formula & symmetry & system & experiment & functional & remark & theoretical bandgap energy [eV] \\
\hline
Zn2SnSiAs4 & I-42m & (100) surface, 14.2 Å film & - & HISS & - & 1.0 \\
Ga5Co2Ba & Immm & (100) slab, t_film = 10.1 Å & - & HSE06 & - & 0.0 \\
NbS2 & Cm & - & NbS2 (P63/mmc): band gap 0 eV (a metal, no gap) & PBEsol+DMFT & - & 0.0 \\
Zr4N5 & - & (100) surface slab, approximately 11 Å thick, with O on the outermost N sites & - & HSE06 & - & 0.0 \\
Co2RuGeSi2 & P4mm & (110) slab, t_film = 8.1 Å & - & PBEsol & - & 0.0 \\
In4S3Se3 & Pm & sheet, 1 layer & - & HSE06+D3(BJ) & - & 1.2 \\
Pt4Fe & R-3m & (10-11) slab, t_film = 9.4 Å & - & PBEsol & - & 0.0 \\
Cd4KRbCs2P4 & C2/m & - & - & AM05 & - & 0.3 \\
Fe5Pt2Pd2Ni & P4mm & - & - & HSE06 & - & 0.0 \\
TaAu2Cu & P4mm & (110) surface, 8.1 Å film & - & HSE06 & - & 0.0 \\
Zn2OS & I-42d & (110) slab, t_film = 7.0 Å & ZnO0.5S0.5 (alloy): band gap 2.6 eV (films by pulsed laser deposition and ALD) & HSE06 & - & 3.0 \\
HgZn3Se2Te2 & Cm & - & - & r2SCANh & - & 1.5 \\
Ga3NP2 & Imm2 & (010) surface, 10.9 Å film & - & GW (G₀W₀@r2SCAN) & - & 1.6 \\
Rh6Sc2B & Fm-3m & (111) slab, t_film = 18.3 Å & - & HSE06 & - & 0.0 \\
VTlK2Se4 & I-42m & (001) slab, t_film = 15.3 Å & - & HSE06 & - & 1.9 \\
MoVTa4 & P4/mmm & (110) slab, t_film = 9.0 Å & - & r2SCAN & - & 0.0 \\
PtIrW2 & P4/mmm & (110) slab, t_film = 7.7 Å & - & HSE06 & - & 0.0 \\
PtNiNb2Si4 & P-4m2 & - & - & r2SCAN & - & 0.0 \\
AlTi4SiC2 & P-6m2 & (11-20) slab, t_film = 6.1 Å & - & HSE06 & - & 0.0 \\
SnAg5Mg4 & P4/mmm & - & - & HSE06 & - & 0.0 \\
Y4Co2Pd & C2/m & - & - & HSE06 & - & 0.0 \\
AlNi7 & I4/mmm & - & - & GAM & - & 0.0 \\
SrMgTiPt2 & I-4m2 & - & - & OFR2 & - & 0.0 \\
Mn3Ga & P63/mmc & - & Mn3Ga (tetragonal DO22, I4/mmm): band gap 0 eV (a metal, no gap) & HSE06 & not the ground state & 0.0 \\
CoAg2Ca2O2S2 & I4/mmm & - & - & HSE06 & - & 0.0 \\
CoTa & Cmcm & (010) slab, t_film = 8.3 Å & - & r2SCAN & - & 0.0 \\
BaIrIn4 & Pmma & - & - & LDA & - & 0.0 \\
Ti3MgO6 & R-3 & - & - & HSE06 & - & 1.0 \\
Al2Zn3Cu4 & P-3m1 & (10-10) slab, t_film = 3.6 Å & - & HSE06 & - & 0.0 \\
Ga5BN6 & P-62m & - & - & HSE06 & - & 3.1 \\
AlLuZnSeTe3 & P1 & - & - & PBEsol & - & 0.9 \\
GaMn2Mo & Fm-3m & (110) slab, t_film = 4.1 Å & - & r2SCAN & doubtful & 0.0 \\